SnIr$_2$Te$_2$S(001) surface (P2$_1$)
functional: r2SCAN
remark: on (001), next to Ir
r2SCAN E$_{act}$ for surface dissociation of CH$_4$ (gas-phase initial state): 0.21 eV
r2SCAN CH$_4$* dissociation barrier: 0.37 eV
r2SCAN transition-state energy for CH$_4$ dissociation: 0.21 eV
r²SCAN co-adsorption energy of adjacent CH$_4$ fragments: -0.04 eV

Cs$_2$Sc$_4$O$_7$(010) surface (Cmc2$_1$)
functional: r2SCAN+rVV10
surface energy γ: 1.04 J m-2

CrCoB (Pnma), dilute limit of Cu doping
functional: r2SCAN
ΔH$_{sol}$(Cu): 0.69 eV
enthalpy of solution of Cu at saturation: 0.69 eV
Cu solute misfit volume ΔV: 2.1 Å^3
change in heat of solution ΔH$_{sol}$ on going from the elemental reference to saturation: 0.00 eV

Zr$_3$SiO$_8$ (I$\bar{4}$2m)
functional: r2SCAN
ΔH$_f$: -3.54 eV per atom

Tc$_3$Co (R$\bar{3}$m)
functional: r2SCAN
remark: the magnetic order is undecided
largest site-resolved magnetic moment: 0.94 μ_B
magnetization: 0.13 T
unsigned degree of spin polarisation at E$_F$: 29 %
lowest energy among non-FM spin configurations, referenced to FM: 4 meV per magnetic atom

Ba$_2$SiAs$_4$ (I$\bar{4}$2d)
functional: r2SCAN+rVV10
ΔH$_f$: -0.92 eV per atom

MgV2O6·2H2O (C2/m), (310) surface
functional: r2SCAN+rVV10
remark: perhaps lowered by a distortion
surface energy γ: 0.53 J m-2

Mg$_{11}$Mo$_{12}$O$_{48}$ (P$\bar{1}$)
functional: r2SCAN+U
cell volume per atom: 13.4 Å³ per atom

Mn2FeNiB4 (P-1)
functional: r2SCAN
magnetization M: 0.00 μB per atom

Mn$_2$Fe$_3$Ga$_3$(112) surface (Pmmm)
functional: r2SCAN
vacuum work function: 4.58 eV

Sr$_9$Bi$_2$Te$_6$ (P2$_1$/c)
functional: r2SCAN+rVV10
cell volume per atom: 38.7 Å³ per atom

MgCoPt$_2$ (I4/mmm)
functional: r2SCAN
magnetization M: 0.59 μB per atom

Zr$_9$Ta$_3$Pd$_{32}$Al$_{14}$ (Cmm2)
functional: r2SCAN
magnetization M: 0.00 μB per atom

chalcopyrite CuInTe$_2$, neutral Cu vacancy, copper chemical potential at its upper limit
functional: r2SCAN+rVV10
formation energy E$_f$: 0.13 eV

In$_6$AsP$_5$ (C222)
functional: r2SCAN+rVV10
magnetization M: 0.00 μB per atom

monoclinic Cu2SiS3 (Cc)
functional: DD-r2SCANH with spin-orbit coupling
theoretical energy band gap: 2.55 eV
measured: band gap 2.56 eV (powder)

Y$_{26}$Ni$_4$Co$_9$PdSi$_{13}$I$_{25}$ (R3)
functional: r2SCAN
ΔH$_f$: -1.15 eV per atom

Tl$_4$CdO$_3$ (R$\bar{3}$m)
functional: r2SCAN
cell volume per atom: 20.9 Å³ per atom

NiMn$_3$O$_8$·4H$_2$O (P$\bar{1}$)
functional: r2SCAN+rVV10
magnetization M: 0.00 μB per atom

TiNb$_3$O$_6$ (R$\bar{3}$)
functional: HSE06
theoretical energy band gap: 1.36 eV

LuYS$_3$(101) surface (Pnma)
functional: r2SCAN+rVV10
surface energy γ: 0.95 J m-2

SnPBr (P4$_1$)
functional: r2SCAN+rVV10
weighted surface energy of the Wulff shape: 0.21 J m-2
degree of flatness of the equilibrium particle shape: 1
formation energy ΔE$_f$ for a 5 nm crystallite: -0.327 eV per atom

Hf5W2C6O2 (R-3m), (10-17) surface
functional: r2SCAN
surface energy γ: 1.74 J m-2

MgZn$_2$O$_3$ (P6$_3$mc)
functional: HSE06
cell volume per atom: 11.9 Å³ per atom